Calculated properties

According to LDA, the (001) surface of ZrTiO4 in P2/c (7.7 Å film) has a calculated lowest direct bandgap of 2.372 eV. Measurements on bulk ZrTiO4 (alloy, Pbcn) find a band gap of 3.65 eV (diffuse reflectance at room temperature).

At the PBEsol level, a neutral S interstitial in Cd2SSe in R3m (28-atom cell) shows a maximum atomic displacement in the host lattice of 1.166 Å.

According to PBEsol, the tetragonal Cu1 Os1 Zr2 (110) surface in P4/mmm (9.2 Å film) has a D(E) averaged from about 0.2 eV below to about 0.2 eV above E<sub>F</sub> of 0.782 states/eV per atom.

According to PBEsol, the (010) surface of Li2FeCoO4 in C2/m (5.6 Å film) has a mean nearest-neighbour distance of 1.901 Å, an extent of the slab's atomic coordinates along the surface normal of 4.247 Å and a minimum nearest-neighbour distance of 1.821 Å.

According to r2SCAN, the tetragonal Al1 N2 Sc1 (110) surface in P4/mmm (6.4 Å film) has a specific surface energy of 1.2 J/m2.

According to PBEsol, the orthorhombic Ge1 Ni1 Pt1 Si1 (100) surface in Pmn2<sub>1</sub> (3.5 Å film) has a mean nearest-neighbour distance of 2.358 Å, an extent of the slab's atomic coordinates along the surface normal of 2.902 Å and a minimum nearest-neighbour distance of 2.318 Å.

At the MACE-MPA-0 (machine-learned potential) level, a neutral N vacancy in Zr2AlN in P63/mmc (32-atom cell, from the pure elements) shows a ΔE<sub>f</sub> of 4.1 eV.

According to r2SCAN, a neutral missing Ga atom (4-fold site) in monoclinic gallia (30-atom cell) has an average outward relaxation of the first-neighbor shell around the defect of 0.058 Å and a maximum atomic displacement in the host lattice of 0.147 Å.

At the PET-OMat-S (machine-learned potential) level, Mn substituting for Mo in WMoPt2 in Pmm2 (1 in 8) shows a substitutional energy of 0.2 eV.

At the PBE level, rhombohedral B6 Ta2 V1 in R-3m shows a formation enthalpy of -0.7 eV/atom.

According to revPBE, trigonal C3 Ta2 V1 in P-3m1 (remark: doubtful: it includes the strain energy of another functional's geometry) has a formation enthalpy of -0.6 eV/atom.

According to PBE0@PBE, a sheet of GeS in R3m (3 layers) (remark: doubtful) has an E<sub>vac</sub> − E<sub>CBM</sub> of 5.1 eV. In the lab, GeS (Pnma) shows an electron affinity of 4.11 eV (photoemission ionisation energy minus band gap).

At the EAM (force field) level, the orthorhombic Ag1 Au2 (010) surface in Immm (10.2 Å film) shows a specific surface energy of 1.0 J/m2.

According to PET-OMAD-S (machine-learned potential), the monoclinic Cd4 S1 Se3 (010) surface in Cm (10.6 Å film) has a specific surface energy of 0.3 J/m2.

At the HSE06@PBE level, CsRbH2 in R-3m shows a calculated E<sub>g</sub> of 3.4 eV.

According to r2SCAN, a neutral missing C atom (site 5 of 5) in monoclinic C5 Mo1 W4 in Cm (30-atom cell) has an average outward relaxation of the first-neighbor shell around the defect of 0.024 Å and a maximum atomic displacement in the host lattice of 0.046 Å.

According to revPBE, orthorhombic C5 Ta3 W2 in Immm has a D(E) averaged from about 0.4 eV below to about 0.4 eV above E<sub>F</sub> of 0.400 states/eV per atom.

According to HSE06+D3(BJ), the tetragonal magnesium difluoride (001) surface (13.7 Å film) has a calculated E<sub>g</sub> of 8.1 eV. When bulk MgF2 (P42/mnm) is measured, the band gap is 12.4 eV (reflectance).

According to HSE06@PBE, a sheet of monoclinic Mo1 S6 W2 in Cm (1 layer) has an IP of 6.0 eV.

According to PBE+D3(BJ), the rutile germanium oxide (100) surface in P4<sub>2</sub>/mnm (4.5 Å film) (remark: doubtful: it includes the strain energy of another functional's geometry) has a specific surface energy of 1.1 J/m2.

At the PBE level, monoclinic Ge3 N8 Si1 Sn2 in Pm shows an average distance between Si and its 4 nearest neighbours of 1.786 Å and an average distance between Sn and its 4 nearest neighbours of 2.036 Å.

At the optB88-vdW level, Li substituting for Mg (site 3 of 5) in Mg7ZnO8 in P2/m (14.3% Li) shows a total spin magnetic moment of the cell of 0.999 μB and a maximum atom-resolved spin moment of 0.215 μB.

According to PET-MAD-S 1.6 (machine-learned potential), Nb2V2CN3 in Cm has a bulk modulus B of 259 GPa.

According to HSE06@PBE, a sheet of monoclinic Hf1 S2 Se2 Zr1 in Cm (2 layers) (remark: doubtful) has an IP of 6.2 eV.